La4Ag2PbGa (space group R-3m, #166), +1.2% [11-20] uniaxial strain / DFT-r2SCAN / cell parameter along the c axis: 26.70 Å / density ρ: 7.536 g/cm3 / average distance from each atom to its closest neighbor: 3.246 Å / minimum first-shell distance around Ag: 3.238 Å / longest Ag–neighbour distance in the first coordination sphere: 3.902 Å / ⟨ε_⊥⟩: -0.457 %
MgCu2WN4 (space group I-42m, #121), -1.5% [100] uniaxial strain / DFT-r2SCAN / cell parameter along the c axis: 8.992 Å / density ρ: 6.793 g/cm3 / average distance from each atom to its closest neighbor: 1.930 Å / minimum first-shell distance around N: 1.878 Å / longest N–neighbour distance in the first coordination sphere: 2.058 Å / ⟨ε_⊥⟩: 0.636 %
CsYS2 (space group P6_3/mmc, #194) / DFT-PBEsol (remark: doubtful) / cell parameter along the c axis: 15.82 Å
AuCuF6 (space group R-3, #148) / DFT-r2SCAN (remark: doubtful) / cell parameter along the c axis: 13.77 Å
t-lanthanum vanadate, -1% [100] uniaxial strain / DFT-r2SCAN / cell parameter along the c axis: 6.566 Å / density ρ: 4.654 g/cm3 / average distance from each atom to its closest neighbor: 1.836 Å / minimum first-shell distance around O: 1.714 Å / longest O–neighbour distance in the first coordination sphere: 1.716 Å / ⟨ε_⊥⟩: 0.171 % [expt.: unstrained LaVO4 (I41/amd): a = 7.457, c = 6.548 Å (powder)]
YbFe2Ge2 (space group I4/mmm, #139), FM state / DFT-r2SCAN / cell parameter along the c axis: 10.93 Å / density ρ: 8.608 g/cm3 [expt.: YbFe2Ge2 (CeAl2Ga2 type, I4/mmm): a = 3.924, c = 10.503 Å]
α-PbO (space group P4/nmm), -2% uniaxial strain along [100] / r2SCAN+rVV10 / cell parameter along the c axis: 5.013 Å / density ρ: 9.347 g/cm3 / average distance from each atom to its closest neighbor: 2.303 Å / minimum first-shell distance around Pb: 2.303 Å / longest Pb–neighbour distance in the first coordination sphere: 2.328 Å / ⟨ε_⊥⟩: 1.016 % [expt.: unstrained PbO (red, P4/nmm): density 9.36 g/cm³ (298 K); unstrained PbO (tetragonal, P4/nmm): a = 3.976, c = 5.025 Å]
palladium ditelluride (PdTe2) (space group P-3m1, #164), under biaxial strain of +1.5% in the (10-10) plane / DFT-r2SCAN / cell parameter along the c axis: 5.339 Å / density ρ: 7.818 g/cm3 / average distance from each atom to its closest neighbor: 2.715 Å / minimum first-shell distance around Pd: 2.715 Å / longest Pd–neighbour distance in the first coordination sphere: 2.727 Å / perpendicular strain ε_⊥ along the (10-10) normal: -0.998 % [expt.: unstrained PdTe2 (CdI2 type, P-3m1): density 8.29 g/cm³ (polycrystal); unstrained PdTe2 (merenskyite, P-3m1): a = 4.037, c = 5.132 Å]